Computed values

[PET-OMat-S (machine-learned potential)] InSbTe3, sheet, -1.5% biaxial strain in its plane: elastic strain energy = 3.341 meV/atom, average in-plane stress (tensile positive) = -1.132 N/m
[MACE-MPA-0+D3(BJ) (machine-learned potential)] CaAl2ZrO6 [R32]: atomic volume = 9.9 Å^3/atom
[SevenNet-0 (machine-learned potential)] cubic YTh [Pm3̄m] (remark: doubtful: the cell is unstable against strain in DFT): elastic tensor component C11 = 34.87 GPa, elastic tensor component C12 = 50.47 GPa, elastic tensor component C44 = 10.24 GPa
[PBEsol] Ni2In3 [P-3m1]: atomic volume = 17.3 Å^3/atom; vs observed: volume 17.65 Å³/atom (diffraction)
[PBEsol] trigonal NaK₂Cl₃ [P3̄m1], -1.5% biaxial strain in the (0001) plane: length of lattice vector a = 4.186 Å, c lattice constant = 10.67 Å, ρ = 2.129 g/cm³, average nearest-neighbour interatomic distance = 2.968 Å, d_min(K–first shell) = 3.073 Å, largest K–ligand distance in the first coordination shell = 3.076 Å
[GFN1-xTB (tight binding)] orthorhombic Ti₄CN₃ [Cmmm], +2% biaxial strain in the (001) plane: atomic volume = 9.6 Å^3/atom
[GFN1-xTB (tight binding)] orthorhombic AlB₅As₆ [Amm2], at 1 GPa: atomic volume = 16.9 Å^3/atom
[rVV10] trigonal ScGe₂SbTe₅ [P3m1] (remark: without LO-TO splitting): ω_max(Γ) = 219 cm^-1
[MS2] orthorhombic ZnCaAsI [Pmm2] (remark: doubtful: it includes the strain energy of another functional's geometry): enthalpy of formation = -0.71 eV per atom
[PBE] orthorhombic TaLiO₃ [Cmcm]: atomic volume = 14.4 Å^3/atom; vs observed: TaLiO3 (R3c): volume 10.57 Å³/atom (293 K, diffraction)
[PET-OMat-S (machine-learned potential)] orthorhombic CuNiV [Imm2], +3% uniaxial strain along [001]: elastic strain energy = 6.819 meV/atom, uniaxial stress (tension positive) = 5.718 GPa
[PET-OMAD-S (machine-learned potential)] trigonal HfTaC₂ [P3̄m1] (remark: without LO-TO splitting): ω_max(Γ) = 646 cm^-1
[r2SCAN] AgCuAl2 [P2/m], +2.4% biaxial strain in the (001) plane: atomic volume = 15.3 Å^3/atom
[PBE] trigonal MoNbN₂ [P3̄m1], on the lattice of WMoN2: electronic density of states near the Fermi level (within about 0.2 eV) = 0.395 states/eV per atom, ⟨vF⟩ = 6.097 10⁵ m/s
[PET-OMat-S (machine-learned potential)] HS [Fm-3m] (remark: doubtful: it includes the strain energy of another functional's geometry): energy per atom referenced to the P41212 structure = 1225 meV/atom
[r2SCAN] hexagonal V₂Sr₂Ba₂O₉ [P6₃/m]: largest on-site spin moment = 0.000 μB
[PBEsol] VWN2 [R-3m] (remark: doubtful): atomic volume = 9.3 Å^3/atom
[PBE] HgZnSe2 [R3m]: minimum optical phonon frequency ω_min at the Γ point (imaginary modes negative) = 50.98 cm^-1
[MACE-MPA-0 (machine-learned potential)] YRu3AlSi [P63/mmc]: Voigt–Reuss–Hill shear modulus = 52.70 GPa, isotropic Young's modulus in the Voigt–Reuss–Hill (VRH) scheme = 142.4 GPa, elastic tensor component C11 = 204.6 GPa, elastic tensor component C12 = 109.8 GPa, elastic tensor component C13 = 146.4 GPa, elastic tensor component C33 = 242.6 GPa
[r2SCAN] MoNb2N3 [C2/m]: calculated bandgap = 0.00 eV
[r2SCAN] hexagonal ZrS [P6₃/mmc]: electronic density of states near the Fermi level (within about 0.2 eV) = 0.390 states/eV per atom, ⟨vF⟩ = 3.868 10⁵ m/s
[LDA (VWN)] orthorhombic ordered TaMoGe₁.₅Si₂.₅ [Amm2]: calculated bandgap = 0.00 eV
[LDA] rock-salt ScSb [Fm3̄m], +2% uniaxial strain along [001], other dimensions held (remark: without LO-TO splitting): ω_max(Γ) = 228 cm^-1
[PBEsol] tetragonal Pt₂Co₃Mn₃ [P4mm], +1% biaxial strain in the (001) plane (remark: not the ground state): magnetization M = 2.05 μ_B/atom